With r²SCAN, we obtain for ZrTiNb2Si4 (Pmm2, #25) a mean atomic volume of 16.1 A^3/atom.
With PET-OMAD-S (machine-learned potential), we obtain for HfTa2Nb2C5 (Cm, #8) ((001)-plane biaxial strain: +1.6%) a mean atomic volume of 11.4 A^3/atom.
With SCAN, we obtain for Hf2ZrNbO8 (P2) (remark: doubtful) a DOS near E_F (about ±0.4 eV) of 0.324 states/eV per atom.
With GFN1-xTB (tight binding), we obtain for Ge7C (P3m1, #156) (sheared by +1.5% between the [0001] and [1-100] axes) a calculated electronic band gap of 0.00 eV.
In experiments on unstrained Ta (Im-3m), the volume is 18.01 Å³/atom (diffraction). With SevenNet-l3i5 (machine-learned potential), we obtain for bcc Ta ([110] axis strained uniaxially by +1.6%) a mean atomic volume of 18.4 A^3/atom.
Calculations on W3MoB8 (P3m1, #156) (sheared by +1.12% between the [11-20] and [1-100] axes) with PBE yield an average nearest-neighbor distance of 1.936 angstrom, a shortest center-to-vertex distance in the W coordination polyhedron of 2.216 angstrom and a maximum first-shell W–neighbour separation r_max of 2.383 angstrom.
Calculations on In2Ag4Cl5Br (P3m1, #156) ((10-10)-plane biaxial strain: +2%) with PBE yield a conduction-band effective mass of 0.41 m_e.
Calculations on an ultrathin sheet of Hf3ZrSe7Te (biaxially strained in plane by +1.2%) with PBEsol yield an energy difference ΔE with respect to the unstrained lattice of 2.343 meV per atom and a mean in-plane stress (σ_xx + σ_yy)/2 (negative in compression) of 0.850 N/m.